Within r²SCANh, tetragonal Ag8Zn16GaAl7O32 (space group I-42m) is found to have a calculated Eg (with SOC) of 1.56 eV, a density of 5.75 g/cm³ and an energy above the convex hull of competing phases of 86 meV/atom.
Within r²SCAN+rVV10, monoclinic InSbS4 (space group P2/m) is found to have a volume per atom of 23.0 A^3/atom.
Within HSE06+D3, hexagonal LiSnN (space group P63mc) is found to have a calculated minimum vertical gap between the valence and conduction bands of 2.31 eV, a calculated Eg (with SOC) of 1.26 eV, a density of 5.51 g/cm³ and an energy above the convex hull of competing phases of 110 meV/atom.
tetragonal Ta4Fe4Si7 (space group I4/mmm) was studied in r2SCAN, where its compression modulus equals 207 GPa.
Within HSE06, CaTh(AsO4)2 (space group I-4m2) is found to have a calculated band gap of 6.06 eV.
Within r2SCAN, an orthorhombic ScSi3(041) slab (space group Cmcm) is found to have a work function φ of 4.59 eV.
orthorhombic Ca2Cu3 (space group Cmcm) was studied in r2SCAN, where its density equals 4.26 g/cm³, its energy above the convex hull of competing phases equals 29 meV/atom, its cohesive energy (E_coh) equals 3.25 eV/atom and its density of states at the Fermi level equals 0.46 per eV per atom.
Within r²SCAN+rVV10, CaSb2O6 (space group P42/mnm) is found to have an E_f of -2.03 eV/atom.
GaAlO2 (space group R-3m) was studied in r2SCAN, where its volume per atom equals 10.3 A^3/atom.
Within PBEsol, cubic VW3 (space group Fm-3m) is found to have a volume per atom of 15.0 A^3/atom.
Experiment gives NiP4O11 (P-1) a volume of 12.17 Å³/atom (diffraction). Within r²SCAN+U, NiP4O11 (space group P-1) is found to have a volume per atom of 12.2 A^3/atom.
Within r²SCAN+rVV10, a 1T-HfS2(0001) slab (space group P-3m1) is found to have an EA (semi-local DFT) of 5.27 eV and a depth of the valence band maximum below the vacuum level in semilocal DFT of 6.35 eV.
Within a hydrogen-like model (on r²SCAN's band mass), Si-site Tl in monoclinic Zn2Si2SbAs3 (space group C2) (remark: a hydrogen-like estimate) is found to have an acceptor level position above Ev of 0.02 eV and a deepest defect level measured from the nearest band edge of 0.02 eV.
rhombohedral Sr3LaNb3O12 (space group R3) was studied in r2SCAN, where its modulus of rigidity (G) equals 63 GPa and its Young's modulus E equals 162 GPa.
Within r2SCAN, hexagonal Zr36GaGe17N18 (space group P-6m2) is found to have a volume per atom of 15.9 A^3/atom.
Zn-site Cu in cubic MgZn3S4 (space group P-43m) was studied in r²SCAN, against HSE06's band edges, where its depth of the donor charge transition level from the CBM equals 3.13 eV, its depth of the deepest energy level introduced by copper equals 1.36 eV and its acceptor level position above Ev equals 1.36 eV.